formula & space group & expt. & theory & volume [Å^3/atom] \\
\hline
GeTe4Zr & Cmc21 & volume 29.04 Å³/atom (150 K, diffraction) & OFR2 & 29.5 \\
Ba3Dy2P4S16 & Pbcn & volume 24.72 Å³/atom (293 K, diffraction) & optB88-vdW & 24.9 \\
TlAsSe2 & P21/c & volume 27.29 Å³/atom (293 K, diffraction) & r2SCAN+rVV10 & 27.4 \\
sulvanite-type Cu3NbSe4 & - & - & SCAN & 22.3 \\
Ag2KS3Sb & P-1 & volume 24.70 Å³/atom (293 K, diffraction) & rVV10 & 25.2 \\
O2Th & Fm-3m & volume 14.57 Å³/atom (diffraction) & r2SCANh & 14.6 \\
GaF3 & R-3c & volume 11.77 Å³/atom (293 K, diffraction) & r2SCAN+rVV10 & 11.1 \\
AsClHg3S4 & P63mc & - & r2SCAN+D4 & 24.4 \\